Calculated properties

Task: estimate the GFN1-xTB (tight binding) result for In5AlP4As2 [P3m1] (remark: without LO-TO splitting).
Answer: top zone-centre optical mode 467 cm-1

Q: What does PET-OMAD-S (machine-learned potential) give for Ge<sub>5</sub>Si<sub>3</sub> [#160] (ε = +2.4% along [11-20], all other strain components zero) (remark: without LO-TO splitting)?
A: The top zone-centre optical mode is 388 cm-1.

Task: estimate the DFT (PBEsol) result for Sr<sub>2</sub>Sb<sub>2</sub>O<sub>7</sub> weberite (biaxially strained by -2.4% in the (001) plane, cell otherwise fixed) (remark: without LO-TO splitting).
Answer: top zone-centre optical mode 807 cm-1

Q: What does PET-OMat-S (machine-learned potential) give for trigonal BaSi2 [P-3m1] (-2.4% uniaxial strain along [0001]) (remark: without LO-TO splitting)?
A: The top zone-centre optical mode is 382 cm-1.
When BaSi2 (orthorhombic, Pnma) is measured, the highest zone-centre phonon is 486 cm⁻¹ (film, Raman microscopy).